DFT results

crystal & symmetry & system & method & result & measured \\
\hline
hexagonal FeRhGe & P-62m, No. 189 & - & r²SCAN & max. atomic moment 3.04 Bohr magnetons; magnetic polarization J 0.83 T; abs((N_↑ − N_↓)/(N_↑ + N_↓)) at E$_F$ 62 %; energy by which FM order is favored over the best competing order 51 meV per magnetic atom & - \\
tetragonal MoSbO$_4$ & I4$_1$md, No. 109 & - & HSE06 & average altermagnetic spin splitting (HSE06) 0.073 eV & - \\
tetragonal MnNi$_4$ & I4/m, No. 87 & - & r²SCAN & rigidity modulus 90 GPa; modulus of elasticity 234 GPa & MnNi4 (alloy, Fm-3m): Young's modulus 191 GPa (nanoindentation) \\
hexagonal Cu$_3$Mg$_2$SbO$_6$ & P6$_3$/mcm, No. 193 & - & r2SCAN+U & D$_{calc}$ 5.32 g/cm^3 & - \\
triclinic C$_{26}$H$_{22}$O$_2$N$_6$S$_{16}$ & P-1, No. 2 & gap: HSE06, wavelength: 589, thickness: 500 & r2SCAN with independent particles and HSE06's gap, at long wavelengths & n(0) (IPA) 1.95; static birefringence Δn (IPA) 0.508 & - \\
monoclinic Y$_6$Fe$_3$Ni & Cm, No. 8 & - & r²SCAN & formation energy per atom 0.03 eV/atom & - \\
GaSiO2(BO3) & P21/c & - & r²SCAN & magnetic moment 0.00 Bohr magnetons per atom & - \\
triclinic AuInHfF$_6$ & P-1, No. 2 & - & r²SCAN & formation energy per atom -3.07 eV/atom & - \\
triclinic TiCO$_3$ & P1, No. 1 & - & r2SCAN+U+rVV10 & magnetic moment 0.00 Bohr magnetons per atom & - \\
tetragonal ClF$_5$ & I4, No. 79 & - & r²SCAN & D$_{calc}$ 2.48 g/cm^3; energy relative to competing phases 5 meV per atom; cohesion energy 1.61 eV/atom & - \\
hexagonal RbBC$_7$ & P-6m2, No. 187 & (0001) facet & r2SCAN+rVV10 & electron work function 1.52 eV & - \\
monoclinic Sr$_3$ScInSb$_4$ & Cm, No. 8 & - & r²SCAN & D$_{calc}$ 4.81 g/cm^3; energy relative to competing phases 47 meV per atom; cohesion energy 3.48 eV/atom & - \\